We ran PET-MAD-S 1.6 (machine-learned potential) on CdPbSeTe [R3m] (remark: without LO-TO splitting) and found that its highest zone-center phonon is 135 cm-1.
When Al<sub>8</sub>Mn<sub>4</sub>Ta [I4/mmm] is calculated with MACE-MPA-0 (machine-learned potential) (remark: without LO-TO splitting), the highest zone-center phonon is 353 cm-1.
When α-tungsten disilicide is calculated with PET-OMAD-S (machine-learned potential) (remark: without LO-TO splitting), the highest zone-center phonon is 425 cm-1. In the lab, WSi2 (I4/mmm) shows a highest zone-centre phonon of 450 cm⁻¹ (film, Raman scattering).
We ran MACE-MPA-0 (machine-learned potential) on Sn<sub>5</sub>PbBa<sub>4</sub>O<sub>15</sub> [P4/mmm] (remark: without LO-TO splitting) and found that its highest zone-center phonon is 668 cm-1.
When BST50 [Amm2] is calculated with PBEsol (remark: without LO-TO splitting), the highest zone-center phonon is 718 cm-1.
When ZrSc<sub>2</sub>BaO<sub>6</sub> [P4/mmm] is calculated with SevenNet-0+D3(BJ) (machine-learned potential) (remark: without LO-TO splitting), the highest zone-center phonon is 830 cm-1.
We ran PBE on HgKRbO<sub>2</sub> [I4mm] (uniaxial strain ε = +1.2% along [001]) (remark: without LO-TO splitting) and found that its highest zone-center phonon is 581 cm-1.
We ran SevenNet-l3i5+D3(BJ) (machine-learned potential) on MoHfO<sub>5</sub> [Pmn2<sub>1</sub>] (remark: without LO-TO splitting) and found that its highest zone-center phonon is 864 cm-1.